First-principles data

lithium tetrafluoroborate in Pnma by DFT (r2SCAN) => calculated band-gap energy 9.79 eV
Cs2NiBi2 in Cmcm by hybrid DFT (HSE06) => calculated band-gap energy 0.92 eV
KBa4Zn2Al3Bi in P-6m2 by DFT (r2SCAN) => calculated band-gap energy 0.00 eV
CaZn2N2 in P-3m1 by hybrid DFT (HSE06) => calculated band-gap energy 1.86 eV [experiment: band gap = 1.9 eV (crystalline CaZn2N2, powder, 300 K, optical absorption)]
BaAg2Sb2 in P4/nmm by DFT (r2SCAN) => calculated band-gap energy 0.00 eV
Nb2Ni3S8 in Pbam by hybrid DFT (HSE06) => calculated band-gap energy 0.84 eV
K2Mg2H3F3 in R-3m by hybrid DFT (HSE06) => calculated band-gap energy 5.70 eV
tin thiohypodiphosphate in R-3 by hybrid DFT (HSE06) => calculated band-gap energy 2.09 eV
lead bromide in C2/m by r²SCAN+rVV10 => calculated band-gap energy 2.68 eV [experiment: PbBr2 (Pnma): optical gap = 3.93 eV (8 K, two-photon excitation spectroscopy)]
SrAu3Be in P4mm by DFT-PBE => calculated band-gap energy 0.00 eV
L-antimony(III) oxyfluoride by r²SCAN+rVV10 => calculated band-gap energy 3.53 eV
double perovskite Ba2YSbO6 by hybrid DFT (HSE06) => calculated band-gap energy 5.83 eV
Li2ZnSe2 in P2/m by DFT (r2SCAN) => calculated band-gap energy 2.42 eV
tin monoxide in P2_1/c by optB86b-vdW => calculated band-gap energy 1.39 eV [experiment: SnO (P4/nmm): band gap = 0.7 eV (indirect, optical absorption)]
LiMgAs in F-43m by hybrid DFT (HSE06) => calculated band-gap energy 1.94 eV
ZrSeS in P3m1 by hybrid DFT (HSE06) => calculated band-gap energy 1.40 eV [experiment: ZrSeS (alloy, P-3m1): band gap = 1.32 eV (optical absorption)]
NaScAs2O7 in C2 by hybrid DFT (HSE06) => calculated band-gap energy 5.87 eV
HgZnVO4(OH) in Pnma by r²SCAN+rVV10 => calculated band-gap energy 2.74 eV
Mg2SnGeP4 in I-4 by hybrid DFT (HSE06) => calculated band-gap energy 2.27 eV
Ba6Ti5GeO18 in Amm2 by hybrid DFT (HSE06) => calculated band-gap energy 3.39 eV
GaSeCl in Pnnm by HSE06+D3 => calculated band-gap energy 3.75 eV
Mg4Pt3Sb4 in P-43m by DFT (r2SCAN) => calculated band-gap energy 0.00 eV
La2AcTl in P4/mmm by r²SCAN+rVV10 => calculated band-gap energy 0.00 eV
Cd2Al3O6 in I-43m by DFT (r2SCAN) => calculated band-gap energy 3.42 eV
Li8As2Te in Immm by G0W0 with spin-orbit coupling => calculated band-gap energy 2.30 eV
LiLa2HO3 in Immm by DFT (r2SCAN) => calculated band-gap energy 2.37 eV
thallium antimony sulfide in P4_122 by hybrid DFT (HSE06) => calculated band-gap energy 1.36 eV [experiment: TlSbS2 (P-1): band gap = 1.56 eV (300 K, indirect, reflectivity)]
AgI3 in C2 by an optimally tuned hybrid with spin-orbit coupling => calculated band-gap energy 1.64 eV
ScOAt in Pmmn by hybrid DFT (HSE06) => calculated band-gap energy 2.37 eV
Ca2ZrTiO6 in R3 by DFT (r2SCAN) => calculated band-gap energy 4.36 eV
titanium orthosilicate in I-4 by DFT (r2SCAN) => calculated band-gap energy 4.66 eV
PbHfF6 in Cmme by hybrid DFT (HSE06) => calculated band-gap energy 6.63 eV